Simulation summary

Re2MoO9 (Cmmm, orthorhombic), neutral V(O) center (site 3 of 4), 24 atoms per supercell by PBE → mean outward shift of the defect site's first shell of neighbours 0.101 Å, largest shift of a host atom 0.101 Å
Na3LiB4O8 (P1) by PBEsol → mean electron effective mass 0.61 m_e
Al2Ga2PBi2Sb (C2, monoclinic) by PBEsol+D3 (remark: doubtful: it includes the strain energy of another functional's geometry) → formation energy -0.07 eV/atom
Y3Sc4N7 (R3m, rhombohedral) by AM05 (remark: doubtful: it includes the strain energy of another functional's geometry) → formation energy -1.82 eV/atom
Cs2AgInBrCl5 (I4mm, tetragonal) by PBEsol → volume 28.7 Å³/atom
alpha-PbO2-type titanium(IV) oxide(001), 4.9 Å thick film by MACE-MPA-0 (machine-learned potential) → surface energy 0.66 J/m2; vs measured: TiO2 (rutile, P42/mnm): mean surface energy 2.2 J/m² (calorimetry)
SnGeO4 (Cmmm), neutral Ge vacancy, 24-atom cell, from the pure elements by SevenNet-l3i5 (machine-learned potential) → formation energy 11.06 eV
GdFe2Ge2(100) (I4/mmm, tetragonal), 8.0 Å thick film by PBEsol → density of states within about 0.2 eV of the Fermi level 0.815 states/eV per atom, spin polarisation near the Fermi level -29.88 %, largest spin moment on one atom 6.717 μB
alpha-quartz silicon(IV) oxide(0001) (P3121, trigonal), 10.9 Å thick film by LDA → electron affinity 4.95 eV; vs measured: SiO2 (amorphous): electron affinity 0.9 eV (300 K, approximate)
zinc-blende GaAs (F-43m) by r2SCAN (remark: doubtful: it includes the strain energy of another functional's geometry) → formation energy -0.45 eV/atom; vs measured: formation enthalpy -0.368 eV/atom (298 K)
zinc-blende cadmium(II) telluride(110) (F-43m, cubic), 9.4 Å thick film by LDA (remark: doubtful: it includes the strain energy of another functional's geometry) → surface energy 0.34 J/m2
3C-metallic silver(001), 16.0 Å thick film by PBEsol (remark: doubtful: it includes the strain energy of another functional's geometry) → surface energy 1.10 J/m2; vs measured: Ag (Fm-3m): mean surface energy 1.14 J/m² (crystal-vapor)
GeTiO3 (R-3, rhombohedral), 2D form, 1-layer-thick film by LDA → mean electron effective mass 2.41 m_e
TiPt3Si3Ge (Pm, monoclinic) by PBEsol → lattice constant a 5.587 Å, lattice constant b 3.569 Å, lattice constant c 6.170 Å, density 10.66 g/cm³, mean distance to the nearest neighbour 2.447 Å, β of the conventional cell 90.49 °
zirconium oxide (P42/nmc, tetragonal), Y(Zr) center, site fraction 1/8 by WC → net spin moment of the cell 0.946 μB, largest spin moment on one atom 0.070 μB
ThCoSn (P-62m) by AM05 (remark: doubtful: it includes the strain energy of another functional's geometry) → formation energy -0.57 eV/atom
cobalt monoboride, slab model of the (010) surface, ≈11 Å thick, B → Al substitution at the outermost B sites by PBE → density of states within about 0.2 eV of the Fermi level 0.670 states/eV per atom, spin polarisation near the Fermi level -16.25 %, largest spin moment on one atom 0.567 μB
NiSe2 (Pa-3) by PBEsol → density of states within about 0.4 eV of the Fermi level 0.589 states/eV per atom
rhodium(IV) oxide (P42/mnm, tetragonal) by SevenNet-l3i5 (machine-learned potential) → volume 10.8 Å³/atom
W2SSe2Te (P3m1, trigonal) by r2SCAN+D3(BJ) → lattice constant a 3.319 Å, lattice constant c 13.20 Å
TiMg(110) (Pm-3m, cubic), 7.1 Å thick film by PET-OMat-S (machine-learned potential) → surface energy 1.32 J/m2
CuCr2Se4 (I41/amd), Zn substituting for Cu, 1 in 4 by PBEsol → lattice constant a 7.258 Å, lattice constant c 10.26 Å, mean distance from the doped site to its 4 nearest neighbours 2.407 Å, change in volume per atom 1.480 %
InGaB6N4P4 (Cm) by PBE (remark: doubtful: it includes the strain energy of another functional's geometry) → formation energy -0.15 eV/atom
ordered NiGe0.5Si0.5(010) (Pmc21, orthorhombic), 11.5 Å thick film by PBE → mean distance to the nearest neighbour 2.305 Å, distance between the film's outermost nuclei 9.992 Å, shortest distance between two atoms 2.229 Å
Co2Cu3 (Immm), (001) surface, 12.2 Å film by PET-OMat-S (machine-learned potential) → surface energy 1.80 J/m2
body-centered tetragonal zinc monoxide(100), 11.2 Å thick film by PBE → mean distance to the nearest neighbour 1.931 Å, distance between the film's outermost nuclei 9.021 Å, shortest distance between two atoms 1.871 Å
BaPbLaPO6 (F-43m, cubic) by RPBE (remark: doubtful) → hole mass (harmonic mean over directions) 1.998 m_e
φ-AgIn2(101), 6.6 Å thick film by PW91 → density of states within about 0.2 eV of the Fermi level 0.493 states/eV per atom
ordered Hf0.5Ti0.5Si (Pmc21, orthorhombic), neutral H(i) center, 32-atom host supercell, chemical potentials taken from the elemental phases by PBEsol → formation energy 0.02 eV
rock-salt strontium monosulfide(110), 16.9 Å thick film by revPBE+D3(BJ) → calculated band gap 2.07 eV; vs measured: bulk SrS (Fm-3m): band gap 4.1 eV
PbSiCl6 (P312, trigonal) by PBE+D3(BJ) → lattice constant a 6.781 Å, lattice constant c 5.946 Å, density 3.142 g/cm³, mean distance to the nearest neighbour 2.317 Å, mean distance from Si to its 6 nearest neighbours 2.236 Å
InGa2AlO6 (R3, rhombohedral), neutral V(In) center, 40 atoms per supercell by r2SCAN+rVV10 → net spin moment of the cell 3 μB, largest spin moment on one atom 0.504 μB